PBEsol gives YbTe (ytterbium(II) telluride) [Fm-3m] a heat of formation of -1.5 eV/atom. HSEsol predicts that cubic cesium hexabromostannate(IV) has a heat of formation of -1.4 eV/atom. PBE+D3 gives kagome CsTi3Bi5 a heat of formation of -0.3 eV/atom. PBE+D3 gives CrC6O6 (hexacarbonylchromium(0)) [Pnma] (remark: D3 may have made this false) a heat of formation of -0.8 eV/atom. In the lab, Zr2Ga (I4/mcm) shows a formation enthalpy of -160.2 kJ/mol (powder, high-temperature direct synthesis calorimetry). PET-MAD (a learned potential that was trained on r²SCAN), at its own relaxed structure and not DFT's gives Zr2Ga [I4/mcm] a heat of formation of -0.6 eV/atom. As measured, SnS (Pnma) has a formation enthalpy of -101 kJ/mol (orthorhombic). PET-OMat (a learned potential that was trained on PBE), at its own relaxed structure and not DFT's predicts that α-stannous sulfide [Pnma] has a heat of formation of -0.4 eV/atom. BLYP gives SrCu2O2 [I41/amd] a heat of formation of -1.5 eV/atom. As measured, KI (Fm-3m) has a formation enthalpy of -327.9 kJ/mol, or -1.699 eV/atom (compiled standard enthalpy). r²SCAN+rVV10 gives KI [Fm-3m] a heat of formation of -1.7 eV/atom. Measurements on ZnO (P63mc) find a formation enthalpy of -348.3 kJ/mol (zincite, 298 K). HSE06+D3 gives wurtzite zinc monoxide [P63mc] a heat of formation of -1.5 eV/atom. In experiments on PbCl2 (Pnma), the formation enthalpy is -359.1 kJ/mol, or -1.241 eV/atom (C23, 298 K). BEEF-vdW, with its ensemble's spread predicts that cotunnite (PbCl2) [Pnma] has a heat of formation of -1.3 eV/atom. vdW-DF-cx gives C15 ZrV2 [Fd-3m] a heat of formation of 0.0 eV/atom. optB86b-vdW predicts that Ru3Sn7 [Im-3m] has a heat of formation of -0.2 eV/atom. PBEsol gives LaOs2 [P63/mmc] a heat of formation of 0.0 eV/atom. LDA predicts that C15 TaCo2 [Fd-3m] has a heat of formation of -0.3 eV/atom. PBEsol predicts that Eu9MgB20O41S2 [P63/m] has a heat of formation of -2.7 eV/atom. Experiment gives ZrMo2 (Fd-3m) a formation enthalpy of -17.4 kJ/mol, or -0.06011 eV/atom (powder, high-temperature direct synthesis calorimetry). vdW-DF2 predicts that C15 ZrMo2 [Fd-3m] has a heat of formation of -0.1 eV/atom.